First-principles data

CuInSe₂ (I4̄2d), in the unit cell of CuInS₂ / DFT-PBEsol (remark: doubtful: the gap is so narrow that the bands may be crossed or inverted) / calculated minimum direct energy gap: 0.024 eV; vs measured: unstrained CuInSe2 (chalcopyrite, I-42d): band gap 1.05 eV
tetragonal CsPbI₃, (001) plane strained biaxially by -2% / PET-MAD-S 1.6+D3(BJ) (machine-learned potential) / cell volume per atom: 46.6 Å³/atom; vs measured: unstrained CsPbI3 (Pnma): volume 44.51 Å³/atom (295 K, diffraction)
PdCoNi₆ (R3̄m), P = 5 GPa / vdW-DF-C09 / D(E) averaged from about 0.2 eV below to about 0.2 eV above EF: 1.595 states/eV per atom / spin polarization near the Fermi level: -65.14 % / largest single-site spin moment (m_max): 1.827 μ_B
ZrNBr, two-dimensional (2D) nanosheet, biaxially strained in plane by -1% / DFT (LDA) / effective mass of electrons: 0.57 m0
AuScO₂ (P6₃/mmc), (0001) plane strained biaxially by +3% / DFT (LDA) / calculated minimum direct energy gap: 1.986 eV
Rb2SnO2 (P212121), -1% biaxial strain in the (001) plane / DFT-PBE / length of lattice vector a: 5.837 Å / b: 7.571 Å / lattice constant c: 11.51 Å / D_calc: 4.199 g cm⁻³ / average nearest-neighbour interatomic distance: 2.375 Å / shortest center-to-vertex distance in the Sn coordination polyhedron: 2.028 Å; vs measured: Rb2SnO2 (P212121): a = 5.761, b = 7.493, c = 11.167 Å (diffraction, on the paper's own axes)
Hf4TiC2N3 (R3m), -0.75% uniaxial strain along [0001] / DFT-PBE / D(E) averaged from about 0.2 eV below to about 0.2 eV above EF: 0.250 states/eV per atom
CdSnO₂ (P4mm) / HSE06@PBE / calculated E_gap: 1.01 eV
TbY₂O₄Cl (P4/mmm) / SevenNet-0 (machine-learned potential) / single-crystal elastic constant C11: 161.6 GPa / single-crystal elastic constant C12: 64.14 GPa / single-crystal elastic constant C13: 19.83 GPa / single-crystal elastic constant C33: 94.81 GPa / single-crystal elastic constant C44: -25.76 GPa
ordered Sn₀.₅Si₀.₅C (P3m1), ordering with P3m1 symmetry, 12% of pairs unlike / DFT-HSE06 (remark: doubtful: it includes the strain energy of another functional's geometry) / energy difference ΔE with respect to the P3m1 arrangement having 25% dissimilar-atom pairs: 6.504 meV per atom
enargite-type Cu₃PSe₄, (100) plane strained biaxially by -1% / DFT-r2SCAN / length of lattice vector a: 7.744 Å / b: 6.600 Å / lattice constant c: 6.311 Å / D_calc: 5.533 g cm⁻³ / average nearest-neighbour interatomic distance: 2.305 Å / shortest center-to-vertex distance in the Se coordination polyhedron: 2.252 Å; vs measured: Cu3PSe4 (Pmn21): a = 7.697, b = 6.661, c = 6.381 Å (diffraction, on the paper's own axes)
Cs₂PdAgF₆ (Fm3̄m) / DFT (LDA) / D(E) averaged from about 0.2 eV below to about 0.2 eV above EF: 0.376 states/eV per atom